Calculated properties

When Co1 In1 La5 (P4/mmm) is calculated with SevenNet-l3i5 (machine-learned potential), the V/N is 30 Å³/atom.
We ran PBEsol on a mercury-for-aluminum substitution (site 8 of 15) in Al13 Co4 (Pnnm) (1 out of 78) and found that its density of states within about 0.4 eV of the Fermi energy is 0.314 states/eV per atom.
When a ruthenium-for-silicon substitution in sinoite (Si2N2O) (25% Ru substitution) is calculated with LDA (remark: doubtful), the computed widest DOS gap near the Fermi level E_F is 0.953 eV.
When Cd2HgS3 (Cm) is calculated with r2SCAN, the computed widest DOS gap near the Fermi level E_F is 0.969 eV and the computed highest occupied to lowest unoccupied eigenvalue gap is 0.969 eV.
When a neutral manganese-on-zinc antisite defect (next to 8 Rh and 6 Zn) in Mn1 Rh3 Zn4 (P4/mmm) (cell size N_atoms = 32) is calculated with r2SCAN, the density of states within about 0.4 eV of the Fermi energy is 0.469 states/eV per atom, the spin polarization P close to the Fermi level is -1.16 %, the net μ_spin per cell is 20.21 μB and the maximum atom-resolved spin moment is 3.953 μB.
We ran PBEsol on Ag1 Co4 Nb1 Ti2 (P2/m) and found that its D_calc is 8.505 g cm⁻³, its average distance from each atom to its closest neighbor is 2.459 Å, its length of lattice vector a is 7.247 Å, its cell parameter along the b axis is 4.194 Å, its length of lattice vector c is 7.248 Å and its conventional unit-cell parameter β is 109.4 °.
When the (100) surface plane of Hf2 Sn1 (I4/mcm) (thickness t = 13.6 Å) is calculated with HLE17, the work function φ is 3.8 eV.
When the (010) surface plane of Ba3 La1 S4 (P2/c) (thickness t = 8.7 Å) is calculated with r2SCAN, the average distance from each atom to its closest neighbor is 2.969 Å, the distance between the top and bottom atomic planes of the slab is 6.423 Å and the closest atom–atom distance is 2.852 Å.
When the (100) surface plane of Li2 S4 Si1 Zn1 (I-4) (thickness t = 8.3 Å) is calculated with HISS, the ionization potential is 7.4 eV.
When a neutral V vacancy (site 5 of 5) in V14MoIr (P4/mmm) (32-atom cell) is calculated with r2SCAN, the density of states within about 0.4 eV of the Fermi energy is 1.238 states/eV per atom.
When a neutral niobium vacancy defect (next to 1 Al, 12 Co and 3 Nb) in Al1 Co8 Nb3 (P3m1) (36-atom supercell, referenced to the pure elements) is calculated with PET-OMat-S (machine-learned potential), the defect formation enthalpy ΔH_f is 2.9 eV.
When the (101) surface of ThP2S6 (P42/m) (11.3 Å film) is calculated with r2SCAN, the average distance from each atom to its closest neighbor is 2.103 Å, the distance between the top and bottom atomic planes of the slab is 10.34 Å and the closest atom–atom distance is 1.917 Å.
When the (100) surface plane of Ca1 I4 Tl2 (C2/m) (thickness t = 13.0 Å) is calculated with TM (remark: doubtful: it includes the strain energy of another functional's geometry), the γ_surf is 0.1 J m-2.
We ran PBEsol on InSb (P4/nmm) and found that its length of lattice vector a is 4.811 Å, its length of lattice vector c is 4.753 Å, its D_calc is 7.141 g cm⁻³, its average distance from each atom to its closest neighbor is 3.005 Å and its average bond length from Sb to its 4 closest atoms is 3.005 Å. As measured, InSb (cubic -43m, F-43m) has a density of 5770 kg/m³.
When a (110) surface slab of Ca1 S2 Y1 (t_film ≈ 11 Å, surface ∥ parent {100}_cubic, outermost Ca → Ba) is calculated with r2SCAN (remark: doubtful), the work function φ is 2.3 eV.
We ran MACE-MPA-0 (machine-learned potential) on B4 V3 (Immm) and found that its V/N is 9 Å³/atom. Experiment gives it a volume of 8.62 Å³/atom (295 K, diffraction).
We ran HSE06 on a (010) surface slab of Rh3 Sc1 Y2 (t_film ≈ 14 Å, surface ∥ parent {110}_cubic, outermost Rh → Ir) and found that its density of states within about 0.2 eV of the Fermi energy is 0.426 states/eV per atom.
We ran PBEsol on a neutral tin interstitial in Ag2 Mg2 Sn2 Sr1 (R-3m) (cell size N_atoms = 28) and found that its largest host-atom relaxation distance is 0.789 Å.
When the (11-20) surface plane of C1 Mg1 N2 (R-3m) (thickness t = 9.8 Å) is calculated with MGGAC, the conduction band minimum below the vacuum level is 1.3 eV.
We ran HSEsol on a neutral fluorine vacancy defect in Cl2 Cs2 F4 Hf1 (C2/m) (cell size N_atoms = 36) and found that its computed widest DOS gap near the Fermi level E_F is 4.847 eV, its computed highest occupied to lowest unoccupied eigenvalue gap is 1.588 eV and its net μ_spin per cell is 1 μB.
We ran HSE06 on the (100) surface plane of Co1 Pt3 (I4/mmm) (thickness t = 3.8 Å) (remark: doubtful: it includes the strain energy of another functional's geometry) and found that its γ_surf is 1.9 J m-2.
When C3 Ge2 Si4 Sn1 (Cm) is calculated with PET-MAD-S 1.6 (machine-learned potential), the G_VRH is 78.38 GPa, the Young's modulus (Voigt–Reuss–Hill average) is 194.2 GPa, the maximum phonon frequency at Γ (simulation cell) is 761.3 cm^-1, the Poisson's ratio (Voigt–Reuss–Hill average) is 0.239, the isotropic aggregate V_P is 7.026 km s⁻¹ and the shear sound speed (polycrystalline) is 4.114 km s⁻¹.
When a (111) surface slab of B1 Cr2 Pt6 (around 14 Å in thickness, indices relative to the ordered structure's axes, outermost Cr exchanged for W) is calculated with PBEsol, the average distance from each atom to its closest neighbor is 2.236 Å, the thickness between the outermost atoms is 11.91 Å and the separation between a replacement atom and the closest atom in the rest of the thin film is 2.664 Å.
We ran PBEsol on YbPt3 (Pm-3m) and found that its E_f is -0.7 eV/atom.
We ran r2SCAN on a neutral hafnium vacancy defect (site 1 of 3) in Hf3 Mo2 N6 Nb1 (R3) (48-atom supercell, referenced to the pure elements) and found that its defect formation enthalpy ΔH_f is 3.9 eV.
When Hf5 Ir6 Mg1 (C2/m) is calculated with r2SCAN, the length of lattice vector a is 8.352 Å, the cell parameter along the b axis is 13.10 Å and the length of lattice vector c is 4.368 Å.
We ran r2SCAN+D3(BJ)-ATM on a nanosheet of Ge1 S1 Se3 Sn1 (P21/m) (2-layer) and found that its ionization potential is 6.1 eV.
When the (110) surface plane of Bi1 La1 Ni1 (F-43m) (thickness t = 9.4 Å) is calculated with HSE06, the ionization potential is 3.4 eV.
We ran LDA on Ag1 Sr2 (Pnma) (remark: doubtful: it includes the strain energy of another functional's geometry) and found that its E_f is -0.2 eV/atom.
When the (100) surface plane of Ag1 La1 Ni1 Si2 (P4/nmm) (thickness t = 6.3 Å) is calculated with WC (remark: doubtful), the density of states within about 0.2 eV of the Fermi energy is 0.734 states/eV per atom.
When a neutral lead interstitial in Pb2 Se5 Sn4 Te1 (P3m1) (cell size N_atoms = 36) is calculated with r2SCAN, the largest host-atom relaxation distance is 2.953 Å.
We ran rVV10 on Bi3 Hf4 Ni4 Sb1 (Fmm2) (remark: doubtful: the cell and its end members may not have kept one structure) and found that its energy of mixing ΔE_mix (reference states: HfNiBi and HfNiSb, both in space group Pmma) is -0.785 meV per atom.